PtPdSi2 (Pmn21) | SCAN | density of states within about 0.2 eV of the Fermi level: 0.251 states/eV per atom
NiAs-type MoN (P63/mmc, No. 194), uniaxial [1-100] strain of +2% | DFT (LDA) | density of states within about 0.2 eV of the Fermi level: 0.461 states/eV per atom | mean Fermi velocity: 6.950 10⁵ m/s | energy relative to the unstrained cell: 5.758 meV/atom | uniaxial stress, positive in tension: 10.09 GPa
ZrTiPb2 (Pmma) | revPBE+SOC | density of states within about 0.2 eV of the Fermi level: 0.500 states/eV per atom
trigonal NbGeCSi (P3m1, No. 156), keeping the TiGeCSi lattice | vdW-DF-cx | density of states within about 0.2 eV of the Fermi level: 0.331 states/eV per atom | mean Fermi velocity: 6.077 10⁵ m/s
trigonal CoNiSn (P3m1, No. 156) | DFT (LDA) | density of states within about 0.2 eV of the Fermi level: 0.921 states/eV per atom | largest spin moment on one atom: 0.001 μB
hexagonal WHfSe4 (P-6m2, No. 187) | optB88-vdW | density of states within about 0.2 eV of the Fermi level: 0.155 states/eV per atom | shear modulus (Hill average): 22.16 GPa | Young's modulus (Hill average): 56.91 GPa | elastic constant C11: 143.1 GPa | elastic constant C12: 52.49 GPa | elastic constant C13: 9.97 GPa
rhombohedral ordered Nb0.5Ta0.5C (R-3m, No. 166) | DFT (LDA) | density of states within about 0.2 eV of the Fermi level: 0.346 states/eV per atom | mean Fermi velocity: 7.364 10⁵ m/s
rhombohedral Nb3V3GaGe (R3, No. 146) | DFT (r2SCAN) | density of states within about 0.2 eV of the Fermi level: 1.445 states/eV per atom
trigonal HfCrN2 (P-3m1, No. 164) | SCAN | density of states within about 0.2 eV of the Fermi level: 0.225 states/eV per atom | mean Fermi velocity: 5.209 10⁵ m/s | spin polarisation near the Fermi level: 21.74 % | largest spin moment on one atom: 2.443 μB
monoclinic Pb4GeCSn2 (Pm, No. 6) | DFT-PBE | density of states within about 0.2 eV of the Fermi level: 0.393 states/eV per atom
BeTe (Fm-3m) | WC | density of states within about 0.2 eV of the Fermi level: 0.296 states/eV per atom | mean Fermi velocity: 6.862 10⁵ m/s
Bi2Te3-type In2Te3 (R-3m) | rev-vdW-DF2 | density of states within about 0.2 eV of the Fermi level: 0.292 states/eV per atom
tetragonal Mn6InZnN2 (P4/mmm, No. 123) | DFT-PBE | density of states within about 0.2 eV of the Fermi level: 0.725 states/eV per atom | spin polarisation near the Fermi level: -17.95 % | largest spin moment on one atom: 1.850 μB [measured: Mn6InZnN2 (alloy, Pm-3m): ordered moment 2.49 μB (for Mn, 10 K, neutron powder diffraction)]
rhombohedral Ta2NbMoC3 (R3m, No. 160), 10 GPa | DFT-PBE | density of states within about 0.2 eV of the Fermi level: 0.207 states/eV per atom
full-Heusler FeCo2Ge | DFT-PBE (remark: doubtful) | density of states within about 0.2 eV of the Fermi level: 0.803 states/eV per atom | spin polarisation near the Fermi level: -52.50 %
rhombohedral MgBe4Au3 (R3, No. 146) | DFT (r2SCAN) | density of states within about 0.2 eV of the Fermi level: 0.179 states/eV per atom
Ta3Nb3C4 (P3m1), on the lattice of Hf3Nb3C4 | rev-vdW-DF2 (remark: doubtful: the average over energy may be far from the value at the Fermi level itself, and can even change the other way) | density of states within about 0.2 eV of the Fermi level: 0.677 states/eV per atom
rhombohedral TiWN2 (R-3m, No. 166), 1.5 GPa | DFT-PBE | density of states within about 0.2 eV of the Fermi level: 0.541 states/eV per atom
rhombohedral PtAgIr3 (R3m, No. 160) | DFT-PBE | density of states within about 0.2 eV of the Fermi level: 1.213 states/eV per atom
trigonal TaMoN (P3m1, No. 156), keeping the HfMoN lattice | TPSS | density of states within about 0.2 eV of the Fermi level: 0.701 states/eV per atom | mean Fermi velocity: 4.951 10⁵ m/s
rhombohedral BiCoO3 (R3c, No. 161), ε_biax = +1% in the (0001) plane | DFT (LDA) (remark: doubtful: the average over energy may be far from the value at the Fermi level itself, and can even change the other way) | density of states within about 0.2 eV of the Fermi level: 0.345 states/eV per atom
hexagonal ordered FeS0.5Se0.5 (P-6m2, No. 187) | DFT-PBEsol | density of states within about 0.2 eV of the Fermi level: 1.021 states/eV per atom | mean Fermi velocity: 2.483 10⁵ m/s
hexagonal Zn2PH (P-6m2, No. 187), keeping the Zn2PF lattice | DFT (r2SCAN) | density of states within about 0.2 eV of the Fermi level: 0.023 states/eV per atom
orthorhombic KTiOSe (Pmm2, No. 25), ε_biax = -0.75% in the (100) plane | DFT-PBE | density of states within about 0.2 eV of the Fermi level: 0.473 states/eV per atom | mean Fermi velocity: 1.849 10⁵ m/s | spin polarisation near the Fermi level: 96.42 % | largest spin moment on one atom: 0.811 μB